DFT results

* TiTaMo2O6 (R3), on the lattice of TiVMo2O6: PBEsol (remark: doubtful: it relaxed to a cell whose proportions differ from the given one's by over 8%) minimum optical phonon frequency ω_min at the Γ point (imaginary modes negative) 66.08 cm^-1
* SnHfO4 (#30): r2SCAN+D3(BJ)-ATM computed bandgap energy 3.74 eV
* LaCuGa2Al (I-4m2), on the lattice of LaAgGa2Al: HSE06 computed bandgap energy 0.00 eV
* ordered GaP0.25As0.75 (#121): HSE06 computed bandgap energy 1.71 eV; vs lab value: GaP0.25As0.75 (alloy, F-43m): band gap = 1.72 eV (film, photoluminescence)
* Ga4CdP4Se (#160): PBEsol formation energy per atom -0.40 eV atom⁻¹
* ordered Rb0.5Na0.5MgSb (#99): PBEsol+D3(BJ) (remark: doubtful) orientationally averaged effective hole mass (harmonic average) 0.484 m0
* ScGa3N3As (P3m1): r²SCAN N(E) within ~0.2 eV of EF 0.051 states/eV per atom
* LiNa2O9 (#44): r²SCAN formation energy per atom -0.58 eV atom⁻¹
* Cu3Au-type PbPt3: BEEF-vdW (remark: without LO-TO splitting) highest-frequency Γ mode without LO–TO splitting 139 cm^-1
* CoPdO2 delafossite, biaxial ε∥ = -0.8%, (10-10) plane: PBEsol (remark: without LO-TO splitting) highest-frequency Γ mode without LO–TO splitting 705 cm^-1; vs lab value: unstrained CoPdO2 (delafossite, R-3m): highest zone-centre phonon = 730 cm⁻¹ (single crystal)
* Fe2CuIO6 (#146): HISS computed smallest direct gap 3.292 eV, largest local spin magnetic moment μ_spin 4.121 μB
* NiTe (#166), under uniaxial strain of +2% in the [1-100] direction, other dimensions fixed: r2SCAN+D3(BJ) (remark: without LO-TO splitting) highest-frequency Γ mode without LO–TO splitting 247 cm^-1